Calculated properties

DFT-PBE predicts that RuRh (space group R-3m, #166) has a volume per atom of 13.9 A^3/atom.
DFT-PBEsol gives 21R-silicon carbide (uniaxial strain ε = -1% along [0001]) a volume per atom of 10.3 A^3/atom. As measured, unstrained SiC (P3m1) has a volume of 10.34 Å³/atom (diffraction).
DFT-PBEsol predicts that GaIn2As3 (space group Cmcm) has a volume per atom of 25.4 A^3/atom.
PBE+U predicts that Ba4V2O7 (space group P21/c) has a volume per atom of 17.3 A^3/atom.
PET-MAD-S 1.6 (machine-learned potential) gives Cd2SnMgO4 (space group P4mm, #99) (P = 5 GPa) a volume per atom of 13.4 A^3/atom.
DFT (LDA) predicts that BiSbSeTe2 (space group C2/m) (C2/m order with 56% unlike pairs) has a volume per atom of 30.1 A^3/atom.
DFT (LDA) gives SnHgS2 (space group Pm, #6) a volume per atom of 21.2 A^3/atom.
PET-OMat-S (machine-learned potential) gives hexagonal iron selenide a volume per atom of 16.7 A^3/atom. When it is measured, the volume is 17.06 Å³/atom (diffraction).